Simulation summary

tetragonal Ca$_5$Pt$_3$ in I4/mcm, #140; DFT (r2SCAN); volume 24 Å³/atom
tetragonal CsI$_2$Tl in P4/mmm, #123; r2SCAN+rVV10; volume 42 Å³/atom
LaReN2 in P4/mmm; r2SCAN+rVV10; theoretical band gap 0.0 eV
tetragonal BaK$_3$MgSi in P4/nmm, #129; r2SCAN, from the optical spectrum; plasma energy of the free electrons 2.94 eV
AlCl3 in C2/m; r2SCAN+rVV10; density 2.52 g/cm³; energy above competing phases -530 meV/atom; cohesive energy 3.76 eV/atom; vs lab value: density = 2.44 g/cm³ (288 to 298 K), cohesive energy = 1395.6 kJ/mol (298 K, standard enthalpy of atomisation)
cubic DyGa$_3$ in Pm$\bar{3}$m, #221; DFT (r2SCAN); formation energy -0.6 eV/atom
LaNiBN in P4/nmm; DFT (r2SCAN); volume 13 Å³/atom; vs lab value: volume = 13.29 Å³/atom (diffraction)
tetragonal Cl$_4$SZn$_3$ in I$\bar{4}$m2, #119; r2SCAN+D4; formation energy -1.3 eV/atom